Calculated properties

Ca2ZnGe3 in Fddd, (011) surface / r2SCAN / workfunction 3.95 eV
C54 TiSi2 (011) / r2SCAN / workfunction 4.95 eV [expt.: TiSi2 (Fddd): work function 4.53 eV (photoemission in ultrahigh vacuum)]
cubic perovskite SrNbO3 in Pm-3m, (100) surface / r2SCAN / workfunction 2.50 eV
ScAu2Al in Fm-3m, (331) surface / LDA / workfunction 4.51 eV
η-Hf3N2 (01-12) / r2SCAN / workfunction 3.60 eV
Fe3Al2Ge in P-3m1, (10-12) surface / r2SCAN / workfunction 4.41 eV
Mn-Pd compound MnPd2 in Pnma, (013) facet / r2SCAN / workfunction 4.63 eV
CsCu4S3 (cesium copper sulfide) in P4/mmm, (001) facet / r2SCAN / workfunction 1.17 eV
LaGe (lanthanum germanide) in Cmcm, (041) facet / r2SCAN / workfunction 2.07 eV
TaFeGe (tantalum iron germanide) in Pnma, (112) facet / r2SCAN / workfunction 4.53 eV
Ti5SnSb2 (titanium tin antimonide) in I4/mcm, (111) facet / r2SCAN / workfunction 4.04 eV
Nb-Mn-Ni compound Nb2Mn3Ni in P6_3/mmc, (0001) facet / r2SCAN / workfunction 3.61 eV